- Ga<sub>5</sub>Mn<sub>2</sub>Ti in I4/mmm, No. 139: DFT-r2SCAN maximum on-site magnetic moment 3.19 Bohr magnetons, magnetic polarization J 0.59 T, modulus of the electron spin polarization P(E<sub>F</sub>) 24 %, energy by which FM order is favored over the best competing order 14 meV per magnetic atom
- Cu2ZnSnTeSe3 in Cm: HSE06 with spin-orbit coupling where it matters, averaged at 300 K, over all directions average hole effective mass (HSE06) 0.38 mₑ
- RhPd2 in I4/mmm: DFT-PBEsol elastic shear modulus 83 GPa, Young's modulus 221 GPa
- InS in Pnnm, No. 58, substitutional Mg on the In site: r2SCAN, against HSE06's band edges acceptor ionization energy 0.73 eV, deepest defect transition level, from the nearer of the VBM and CBM 0.73 eV
- BiMg<sub>2</sub>O<sub>6</sub>As in Cmcm, No. 63, (130) face: r2SCAN+rVV10 surface formation energy 0.9 J/m2
- SrCaZn2As3 in C2/m, interstitial Mg: the study of a defect (r2SCAN, against HSE06's band edges) ΔE<sub>f</sub> of the defect at midgap under optimal growth conditions for its formation 2.27 eV, formation energy of the interstitial with the Fermi level at midgap, referenced to the pure element 0.76 eV
- InPS4 in I-4: DFT-HSE06 calculated E<sub>g</sub> (direct) 3.60 eV, calculated band gap in the presence of spin-orbit coupling 3.46 eV; vs measured: band gap = 3.44 eV
- Rh<sub>5</sub>Sc<sub>4</sub>Ca in P4/mmm, No. 123: r2SCAN, from the Fermi surface ⟨ħω_p⟩ 4.47 eV
- FeCu<sub>2</sub>O<sub>4</sub> in Imma, No. 74, (001) face: r2SCAN+U+rVV10 (remark: may be polar) surface formation energy 1.2 J/m2
- Al<sub>3</sub>Y<sub>2</sub> in Immm, No. 71: DFT-r2SCAN ΔH<sub>f</sub> -0.5 eV atom⁻¹
- Ti<sub>2</sub>Sr<sub>5</sub>N<sub>6</sub> in P-1, No. 2, neutral N vacancy, at the N-rich extreme: DFT-r2SCAN energy of formation 3.2 eV
- BaCl<sub>2</sub>O<sub>6</sub> in Fdd2, No. 43: DFT-HSE06 smallest HSE06 direct gap between the first and second conduction bands near the band edge (up to 5 eV) 0.00 eV